First-principles data

formula & space group & case & theory & remark & result & experiment \\
\hline
CMoNRe3 & #156 & - & r2SCAN & - & volume 11.6 Å³ per atom & - \\
Al3CoCu & #12 & spin-orbit: if heavy & phonons alone in r2SCAN, at 300 K & - & ρ_ph(300 K) 7.45 μΩ-cm; conduction-electron mean free path at 300 K calculated with r2SCAN plus any correction for spin-orbit interaction 24.9 nm & - \\
Cu3Po4Ta & #7 & - & HSE06 & - & calculated electronic band gap 0.00 eV & - \\
Cs2PtSe16 & #117 & - & r2SCAN+rVV10 & - & formation energy per atom -0.35 eV per atom & - \\
AgIr3S6 & #12 & - & HSE06, of the electrons alone, at long wavelengths & - & Δn 0.319; RI 3.024 & - \\
(11-20) GeSn surface & #186 & - & r2SCAN & - & specific surface energy 0.74 J/m2 & - \\
Ag3GaIn8 & #89 & - & r2SCAN, for the best-conducting or the mean polarisation & - & energy of the first plasmon for the polarisation of highest conductivity or averaged over polarisations 10.91 eV & - \\
Ba2CuO6W & #36 & - & r2SCAN+U & - & formation energy ΔE_cp relative to the most competing phases 26 meV per atom & - \\
LiO8Ta3 & #15 & - & HSE06 & - & a-axis lattice thermal conductivity at 300 K (BTE, HSE06) 2.47 W/m·K; BTE-calculated LTC along the b axis at 300 K using HSE06 2.45 W/m·K; lattice thermal conductivity along the c axis at 300 K (BTE, HSE06) 3.35 W/m·K; Λ at κ_cum/κ_L = 0.5 (HSE06 phonon BTE, 300 K) 16.8 nm; κ_L,avg (300 K, isotopically pure, BTE, HSE06) 2.76 W/m·K; four-phonon scattering fraction for heat-carrying phonons at 300 K (BTE, HSE06) 11.4 % & - \\
HfSn(BO3)2 & R-3 & - & HSE06 & - & formation energy per atom -2.54 eV per atom & - \\
AlSi5Y3 & #109 & spin-orbit: if heavy & linear response in r2SCAN & - & electron-phonon coupling strength from r²SCAN with any correction for spin-orbit interaction 0.74 & - \\
AuGa3Mg3 & #12 & - & r2SCAN & - & magnetic moment 0.00 μB per atom & - \\
(100) Co8Pt surface & #139 & - & r2SCAN & - & work function 4.35 eV & - \\
LaIr2CdBi2 & P-4m2 & - & PBEsol & - & formation energy per atom -0.20 eV per atom & - \\
Bi3O4Sr2TeY4 & #123 & - & r2SCAN, from the optical spectrum & - & ω_p,intra 4.51 eV & - \\
Ag2CdGeS4 & Pmn21 & - & HSE06 & - & calculated minimum direct band gap 1.76 eV & Ag2CdGeS4 (Pna21): band gap 2.32 eV (UV/vis/NIR diffuse reflectance) \\
Ag2MgSnTe4 & #82 & temperature: 300 & Boltzmann equation in PET-MAD, on a structure that the potential relaxed and DFT didn't & - & proportion of lattice thermal conductivity due to interband phonon tunnelling at 300 K (Boltzmann transport, machine-learned interatomic potential) 5.28 %; 4ph share of the total scattering rate of heat-carrying phonons at 300 K (phonon BTE with an ML potential) 25.2 %; MLIP-BTE mean free path Λ_50 at 50% thermal conductivity accumulation at 300 K 76.2 nm; BTE-calculated a-axis lattice thermal conductivity κ_L at T = 300 K using a machine learning potential (MLP) 1.35 W/m·K; phononic thermal conductivity κ_ph parallel to the crystallographic b axis at 300 K from the BTE with a machine learning potential (MLP) 1.35 W/m·K; lattice thermal conductivity along the c axis at 300 K (BTE, MLIP) 1.29 W/m·K & - \\
BiGaO3 & #26 & - & r2SCAN & without LO-TO splitting & highest optical phonon frequency at Γ 691 1/cm & - \\
AlBe4CuO6 & #166 & - & r2SCAN+U & - & mass density 3.94 g cm⁻³; formation energy ΔE_cp relative to the most competing phases 6 meV per atom & - \\
(100) HgIn2Te4 surface & #112 & - & r2SCAN+rVV10 & - & ionisation energy 5.19 eV & - \\
thortveitite-type As2Mg2O7 & #12 & - & HSE06 & - & formation energy per atom -1.94 eV per atom & - \\
BeMoO4 & #82 & - & r2SCAN & - & volume 19.1 Å³ per atom & - \\
ZrSn2Se4 & C2/m & - & r2SCAN+rVV10 & - & mass density 4.96 g cm⁻³; formation energy ΔE_cp relative to the most competing phases 40 meV per atom; cohesive energy 4.30 eV per atom & - \\
Ga2Li2O5Zn & #36 & - & HSE06 & - & calculated electronic band gap 4.09 eV & - \\
HgS3Zn2 & #43 & - & r2SCAN & - & mass density 5.51 g cm⁻³; formation energy ΔE_cp relative to the most competing phases 21 meV per atom; cohesive energy 2.76 eV per atom & - \\
(100) Bi4GeO7Te surface & #26 & - & r2SCAN & - & ionisation energy 5.28 eV & - \\
AgO2Y & #14 & - & r2SCAN & - & magnetic moment 0.00 μB per atom & - \\
InLaP2S6 & #4 & - & r2SCAN & - & volume 24.8 Å³ per atom & - \\
C3Mo2Ti & #164 & - & r2SCAN & - & volume 10.2 Å³ per atom & - \\
NiCrO2 & P21/m & - & r2SCAN & - & mass density 5.46 g cm⁻³; formation energy ΔE_cp relative to the most competing phases 107 meV per atom; cohesive energy 5.16 eV per atom; N(E_F) 0.03 per eV per atom & - \\
AgAl2SbTe2 & #119 & - & r2SCAN+rVV10 & - & formation energy per atom -0.32 eV per atom & - \\
ReCu5AgBe3 & P4mm & - & r2SCAN & - & volume 11.3 Å³ per atom & - \\